DFT results

Compound, Space group, System, Theory, Remark, Volume [Å³ per atom], experimental value
tetragonal cesium sodium scandium chloride (Cs₂NaScCl₆), P4/mmm, P4/mmm order with 33% unlike pairs, r²SCAN, -, 29.5, -
Ti5Pt3Ni2Ge5, C2, at 5 GPa, r²SCAN, -, 16.0, -
tetragonal NiPdHg₂, P4/mmm, -, PET-OMat-S (machine-learned potential), -, 17.0, -
Zr2Hf2C3N, R-3m, -, rev-vdW-DF2, -, 12.5, -
monoclinic C₆H₄BrNO, P2₁, at 2 GPa, optPBE-vdW, -, 10.7, "C6H4BrNO (P21) at ambient pressure: volume 11.84 Å³/atom (100 K, diffraction)"
tetragonal Ir₄Pd₅, I4/mmm, -, r²SCAN, -, 14.9, -
Te3As4, R-3m, -1.2% biaxial strain in the (0001) plane, SCAN+rVV10, -, 24.7, -
trigonal Hg₂Zn₄SeTe₅, P3m1, -, vdW-DF-C09, -, 29.9, -
hexagonal Ti₃VC₂P₂, P-6m2, P-6m2 order with 20% unlike pairs, r²SCAN, -, 12.2, -
tetragonal Mo₅Ge₃, I4/mcm, -1.5% uniaxial strain along [001], r²SCAN, -, 14.9, -
rhombohedral Fe₄NiGa₂, R-3m, +0.75% biaxial strain in the (0001) plane, PET-OMat-S (machine-learned potential), -, 12.2, -
rhombohedral AgCu₂Al₄, R-3m, -, PET-OMat-S (machine-learned potential), -, 16.9, -
rhombohedral Pt₂Se₃, R-3m, -, vdW-DF-cx, -, 19.5, -
orthorhombic Zr₂Ag₂Tl₃Sn, Fmmm, -, SevenNet-0 (machine-learned potential), -, 22.7, -
trigonal CuCo₃Au₃In₃, P3m1, -, PET-OMat-S (machine-learned potential), -, 17.4, -
SrCu2O2, I41/amd, -2% biaxial strain in the (100) plane, MACE-MPA-0 (machine-learned potential), -, 14.8, -
cubic Sc₃In, -, -, SCAN, -, 22.9, Sc3In (P63/mmc): volume 23.13 Å³/atom (diffraction)
orthorhombic MoCo₅Pt₆, Immm, at 4 GPa, GGA-PBEsol, -, 13.0, -
cubic Pu₄BiSb₃, Pm-3m, -, rVV10, -, 32.3, -
trigonal Mn₃NbZn₈, P3m1, -, PET-OMat-S (machine-learned potential), -, 14.6, -
trigonal Hf₃TaAl₂C₂, P3m1, -, PET-OMAD-S (machine-learned potential), -, 15.7, -
tetragonal CrFe₂Cu, I4/mmm, -, GGA-PBEsol, doubtful, 11.0, -
orthorhombic ordered Hg₀.₇₅Zn₀.₂₅S, Amm2, -, DFT-LDA, -, 23.0, -
monoclinic Pb₇SnS₆Se₂, P2/m, +3% biaxial strain in the (100) plane, HSE, -, 28.1, -